Simulation summary

Formula  Space group  Functional  Remark  Result  experimental value
FeTiO3  No. 167  SOGGA  not the ground state  cell volume per atom 10.1 A^3/atom  FeTiO3 (R-3): volume 10.53 Å³/atom (diffraction)
SmAlH6  R-3m  PBEsol+SOC  -  magnetization M 0.62 Bohr magnetons per atom  -